Calculated properties

Compound; Space group; System; Method; Computed energy band gap [eV]; lab value
face-centered cubic Co; -; uniaxially strained by +1.5% along [111], zero transverse strain; PW91; 0.00; unstrained Co (A1, Fm-3m): band gap 0 eV (metallic, no gap)
FeLa2O6Ti; P4/mmm, no. 123; -; LDA; 0.00; -
wurtzite GaP; P63mc, no. 186; -; GLLB-SC; 2.14; GaP (P63mc): band gap 2.19 eV (nanostructure, film, 10 K, photoluminescence excitation)
AlAs2Ga; Cm, no. 8; -; PBE; 0.98; -
Cu4OS; P-43m, no. 215; uniaxially strained by +2% along [111], zero transverse strain; PBE; 1.10; -
CuIrTi6; Pm-3, no. 200; -; revTPSS; 0.00; -
GePb2Sn; P-4m2, no. 115; under uniaxial strain of -3% in the [110] direction; LAK; 0.00; -
AlGaHfMoO8; Cm, no. 8; (010) biaxial strain, ε = -2.4%; r2SCAN; 1.99; -
As2Mn2Sr; P-3m1, no. 164; moments aligned ferromagnetically; HSE06; 0.00; -
AgInS2; P3m1, no. 156; lattice fixed to that of AgInSe2; LDA; 0.00; unstrained AgInS2 (chalcopyrite, I-42d): band gap 1.9 eV (direct, at unspecified low temperature, electroreflectance)
Al2AsSb; P3m1, no. 156; -; GW (G0W0 from PBE); 0.96; -
orthorhombic GeN2Zn; -; (100) biaxial strain, ε = -1%; GLLB-SC; 2.84; unstrained GeN2Zn (Pna21): band gap 3.4 eV (photoluminescence)